First-principles data

Q: What does DFT-PBE give for hafnium disulfide [#137]?
A: The calculated smallest direct gap is 0.763 eV.

Q: What does DFT-PBEsol give for ordered Si0.75Ge0.25O2 [#148]?
A: The calculated smallest direct gap is 2.868 eV.

Task: estimate the DFT-r2SCAN result for As5In6P [#156].
Answer: calculated smallest direct gap 0.198 eV

Task: estimate the DFT (LDA) result for rock-salt MgS [Fm-3m].
Answer: calculated smallest direct gap 3.595 eV

Q: What does DFT-HSE06 give for rubidium hexafluoronickelate(IV) [#225] (+3% biaxial strain in the (001) plane, other dimensions held)?
A: The calculated smallest direct gap is 4.395 eV.

Q: What does DFT-HSE06 give for InN3Sc2 [#164]?
A: The calculated smallest direct gap is 2.145 eV.

Q: What does DFT-PBEsol give for SiO2 [P6222] (+1% biaxial strain in the (0001) plane)?
A: The calculated smallest direct gap is 5.745 eV.
Measurements on unstrained SiO2 (P42/mnm) find an optical gap of 8.75 eV (single crystal, 290 K, optical absorption threshold).

Task: estimate the GLLB-SC result for ordered Mg0.375Cd0.5Hg0.125S [#6] (on the lattice of Mg3Cd4HgSe8).
Answer: calculated smallest direct gap 2.417 eV